We ran r²SCAN+rVV10 on LaBi$_3$O$_4$Br$_4$ in Amm2 and found that its E$_f$ is -1.80 eV per atom.

When RbCeIn$_2$Br$_6$ in R3 is calculated with r²SCAN+U, the E$_f$ is -1.58 eV per atom.

We ran r²SCAN+rVV10 on C22H32N4O4 in P-1 and found that its E$_f$ is -0.25 eV per atom.

When In$_8$Te$_{12}$S$_3$ in C2/c is calculated with r²SCAN+rVV10, the E$_f$ is -0.46 eV per atom.

We ran DFT (r2SCAN) on MnCo$_3$Ir$_{12}$ in P4/mmm and found that its E$_f$ is -0.03 eV per atom.

When ZrPt$_6$Zn$_5$ in Cmmm is calculated with DFT (r2SCAN), the E$_f$ is -0.73 eV per atom.

When BaNiAu$_{11}$ in C2/m is calculated with DFT (r2SCAN), the E$_f$ is -0.20 eV per atom.

We ran DFT (r2SCAN) on Ni$_2$CoTe$_2$ in Ibam and found that its E$_f$ is -0.02 eV per atom.

We ran r²SCAN+rVV10 on B2 CsCl and found that its E$_f$ is -2.34 eV per atom. When CsCl (Pm-3m) is measured, the formation enthalpy is -443.1 kJ/mol (298.15 K, evaluated thermochemical data).

When Hf$_2$PdCu in P4/mmm is calculated with DFT (r2SCAN), the E$_f$ is -0.35 eV per atom.

When CuAuTe2 in C2/m is calculated with r²SCAN+rVV10, the E$_f$ is -0.03 eV per atom.

We ran DFT (r2SCAN) on RbCON$_4$H in P$\bar{1}$ and found that its E$_f$ is -0.41 eV per atom.